r²SCAN+rVV10 run on FeCr2S4 (space group No. 12) finished: formation energy = -0.91 eV per atom [measured: FeCr2S4 (Fd-3m): formation enthalpy = -488 kJ/mol (at 298 K, by galvanic cell measurements)]
r²SCAN+rVV10 run on SnGeSe2 (space group No. 31) finished: D_calc = 5.72 g/cm^3, energy relative to competing phases = 23 meV atom⁻¹, cohesive energy = 3.57 eV per atom
r²SCAN run on LiErRh2 (space group No. 225) (remark: 4f moments left out) finished: net magnetic moment μ = 0.00 μ_B/atom
r²SCAN run on MgFeNi2B2 (space group P62) finished: formation energy = -0.26 eV per atom
G₀W₀@r²SCAN run on He2MoS2 (space group No. 156) finished: lowest direct Eg^QP (G0W0 from r2SCAN) = 2.43 eV, direct QP gap minus fundamental QP gap (G_0W_0 from r2SCAN) = 0.00 eV
r²SCAN run on ReMn (space group No. 221) finished: volume = 13.6 Å³ per atom
HSE run on SnBrF3 (space group No. 127) finished: calculated band gap = 2.34 eV
GGA-PBE run on cubic Laves phase PrOs2 (remark: 4f moments left out) finished: net magnetic moment μ = 0.00 μ_B/atom [measured: PrOs2 (P63/mmc): saturation moment per atom = 0.333 μB (0 K)]
GGA-PBE run on ThI2Cl2 (space group No. 98) finished: D_calc = 4.00 g/cm^3, energy relative to competing phases = 12 meV atom⁻¹, cohesive energy = 4.07 eV per atom
GGA-PBE run on BaSiF6 (space group No. 216) finished: formation energy = -3.50 eV per atom [measured: BaSiF6 (R-3m): formation enthalpy = -2952 kJ/mol]
r²SCAN run on K2V3O8 (space group No. 1) finished: calculated band gap = 1.17 eV [measured: K2V3O8 (P4bm): optical gap = 0.5 eV (in the basal plane, ab-plane reflectance with Kramers-Kronig analysis)]
HSE run on KBi2CdO6 (space group No. 2) finished: calculated smallest direct band-gap energy Eg,dir = 1.98 eV
GGA-PBE run on Mg3Rh5B2 (space group No. 127) finished: volume = 13.3 Å³ per atom
r²SCAN+U+rVV10 run on alpha-MoCl5 finished: volume = 25.0 Å³ per atom [measured: volume = 25.90 Å³/atom (diffraction)]
r²SCAN run on Cs2WO4 (space group No. 12) finished: net magnetic moment μ = 0.00 μ_B/atom
r²SCAN run on GdTaRu2 (space group Fm-3m) finished: volume = 17.5 Å³ per atom
r²SCAN+U run on CaCrF5 (space group C2/c) finished: volume = 14.1 Å³ per atom [measured: volume = 14.11 Å³/atom (diffraction)]
r²SCAN+U run on SrCrO2 (space group No. 38) finished: volume = 14.0 Å³ per atom
r²SCAN+U+rVV10 run on MnSnCl4 (space group Fdd2) finished: maximum local magnetic moment = 4.48 μB, net magnetization = 0.00 T, ferromagnetic stabilization energy relative to the lowest competing magnetic order = -14 meV per magnetic atom
HSE run on LiAgO2 (space group No. 53) finished: calculated smallest direct band-gap energy Eg,dir = 2.61 eV, D_calc = 5.28 g/cm^3, energy relative to competing phases = 119 meV atom⁻¹
HSE run on K2PdAs2 (space group No. 63) finished: calculated smallest direct band-gap energy Eg,dir = 1.61 eV
r²SCAN run on SrCuBiF (space group P4/nmm) finished: D_calc = 7.25 g/cm^3, energy relative to competing phases = 112 meV atom⁻¹, cohesive energy = 3.96 eV per atom, electronic density of states at the Fermi level N(EF) = 0.21 per eV per atom
r²SCAN run on Rb3LiS2 (space group No. 72) finished: net magnetic moment μ = 0.00 μ_B/atom
GGA-PBE run on Mn2NiPd7 (space group Cmmm) finished: maximum local magnetic moment = 3.87 μB, net magnetization = 0.82 T, absolute DOS spin polarization at EF = 28 %, ferromagnetic stabilization energy relative to the lowest competing magnetic order = 9 meV per magnetic atom